SiI4 (space group Pa-3)
functional: GGA-PBE
unit-cell parameter a: 13.137 Å
lab value: a = 12.01 Å (cubic)

L12 ScPt3 (space group Pm-3m)
functional: PET-OMat (a learned potential that was trained on PBE), at its own relaxed structure and not DFT's
average volume per atom: 16 A^3/atom
lab value: volume = 15.50 Å³/atom (diffraction)

BaNiF₄ (space group Cmc2₁, #36)
functional: r2SCAN+rVV10
m_spin(Ni): 1.68 μB
lab value: ordered moment = 1.96 μB (orthorhombic, for Ni, 4.2 K)

tetragonal CsAuI₃ perovskite (space group I4/mmm, #139)
functional: r²SCAN
unit-cell parameter a: 8.346 Å
length of lattice vector c: 12.257 Å
lab value: a = 8.284, c = 12.092 Å (tetragonal distorted perovskite, powder X-ray diffraction)